Computed values

[DFT-PBEsol] Ti2N2O (Cmc21), (010) surface plane, slab thickness = 6.0 Å: electron affinity (EA) = 2.66 eV
[PBE+D3(BJ)] BeGeAs2 (R3m), (11-20) surface, 3.8 Å film: calculated energy gap = 0.90 eV
[DFT-PBEsol] rutile SnO2 (P42/mnm), (100) surface, 9.5 Å film: electron affinity (EA) = 6.51 eV; vs experimental value: SnO2 (P42/mnm): electron affinity 4.8 eV
[DFT-PBEsol] sulvanite Cu3VS4: V/N = 19.0 Å³ per atom; vs experimental value: volume 19.59 Å³/atom (diffraction)
[DFT (LDA)] PbSbO2Br (I4mm), neutral Sb vacancy, 25-atom cell, from the pure elements (remark: doubtful: it includes the strain energy of another functional's geometry): formation enthalpy = 4.81 eV
[DFT-PBE] C15 ZrMo2 (Fd-3m), neutral vacancy on the zirconium sublattice, Zr-rich case, periodic cell with 24 atoms: formation enthalpy = 5.35 eV
[DFT-PBE] ZrTiSi2 (P21/m), (010) surface plane, slab thickness = 5.5 Å: N(E) within ~0.2 eV of EF = 0.526 states/eV per atom
[DFT-r2SCAN] Ti3MoSi2C6 (C2): a = 10.24 Å, unit-cell edge length b = 4.576 Å, c lattice constant = 6.549 Å, mass density = 4.190 g cm⁻³, nearest-neighbor distance averaged over all atoms = 1.943 Å, angle between the a and c axes of the conventional cell = 108.3 degrees
[LDA (VWN)] 3R-WS2 (R3m), sheet, 3 layers: me* = 0.63 m_e
[PET-OMAD-S (machine-learned potential)] Sr2BrCl2I (P-6m2): enthalpy of formation = -2.09 eV per atom
[DFT-PBEsol] YSc2InN4 (I-4m2), (100) surface plane, slab thickness = 4.6 Å: electron affinity (EA) = 2.65 eV
[DFT-PBE] Pt8GeSi7 (Pm), arsenic replacing silicon (site 2 of 7), 14.3% As doping: N(E) within ~0.4 eV of EF = 0.283 states/eV per atom